Task: estimate the G0W0 from HSE06 result for Mg₃MnO₄ (Cmmm, no. 65) (start: HSE06).
Answer: Eg (G0W0/HSE06) 5.25 eV, G0W0/HSE06 lowest spin-allowed direct bandgap 5.25 eV, energy separation between spin-up and spin-down conduction band minima from one-shot GW on HSE06 0.00 eV and energy separation between spin-up and spin-down valence band maxima from one-shot GW on HSE06 0.00 eV

Q: What does G0W0 from HSE06 give for spinel MnFe₂O₄ (start: HSE06)?
A: The Eg (G0W0/HSE06) is 2.36 eV, the G0W0/HSE06 lowest spin-allowed direct bandgap is 2.36 eV, the energy separation between spin-up and spin-down conduction band minima from one-shot GW on HSE06 is 2.07 eV and the energy separation between spin-up and spin-down valence band maxima from one-shot GW on HSE06 is 1.06 eV.
Measurements on MnFe2O4 (Fd-3m) find a band gap of 1.5 eV (nanostructure, 6 nm, diffuse reflectance).